Simulation summary

Calculations on PrLuSe3 (Cmcm) with PBE+D3 yield a formation energy from the elements of -1.90 eV/atom.

With LAK, we obtain for L12 Pd3Sn a formation energy from the elements of -0.39 eV/atom.

Calculations on monoclinic Pb3BiV3O12 (Cc) with optB86b-vdW yield a formation energy from the elements of -2.06 eV/atom.

With AM05, we obtain for C15 TaV2 (Fd-3m) a formation energy from the elements of -0.11 eV/atom.

With HSE06, corrected for spin-orbit coupling, we obtain for stannite copper cobalt tin sulfide a formation energy from the elements of -0.57 eV/atom.

Calculations on Cr3Si-type Mo3Al with vdW-DF-cx yield a formation energy from the elements of -0.23 eV/atom.

With PET-OMat (a learned potential that was trained on PBE), at its own relaxed structure and not DFT's, we obtain for CeIn3 (Pm-3m) a formation energy from the elements of -0.43 eV/atom. Experimentally, it has a formation enthalpy of -47.88 kcal/mol (AuCu3 type, 298 K, DTA).

With DFT-HSE06, we obtain for otavite (cadmium carbonate) (R-3c) a formation energy from the elements of -1.42 eV/atom. When it is measured, the formation enthalpy is -761 kJ/mol (298 K).

Calculations on rhombohedral Sb2Te3 (R-3m) with DFT-PBE yield a formation energy from the elements of -0.12 eV/atom. When it is measured, the formation enthalpy is -56.5 kJ/mol (rhombohedral, 298 K).

Calculations on helvine (Be3Mn4Si3O12S) with rev-vdW-DF2 yield a formation energy from the elements of -2.36 eV/atom.

With r2SCAN+D4, we obtain for filled skutterudite LaRu4P12 a formation energy from the elements of -0.80 eV/atom.

With revPBE+D3, we obtain for Heusler Ni2NbGa (Fm-3m) a formation energy from the elements of -0.39 eV/atom.

Calculations on monoclinic zinc diarsenide with HSE06+D3 yield a formation energy from the elements of -0.15 eV/atom. Experimentally, it has a formation enthalpy of -73.61 kJ/mol (emf of a molten-salt cell).

Calculations on δ-AuSn with DFT-HSE06 yield a formation energy from the elements of -0.13 eV/atom. When it is measured, the formation enthalpy is -30.5 kJ/mol (at 273 K, by metal solution calorimetry).

With r2SCAN+D4, we obtain for C14 HfMn2 (P63/mmc) a formation energy from the elements of -0.19 eV/atom. Experiment gives HfMn2 (P63/mmc) a formation enthalpy of -60.9 kJ/mol, or -0.2104 eV/atom (powder, high-temperature direct synthesis calorimetry).

With HSE06, corrected for spin-orbit coupling, we obtain for orthorhombic platinum monogermanide a formation energy from the elements of -0.55 eV/atom. Experimentally, PtGe (Pnma) has a formation enthalpy of -91 kJ/mol (by direct synthesis calorimetry).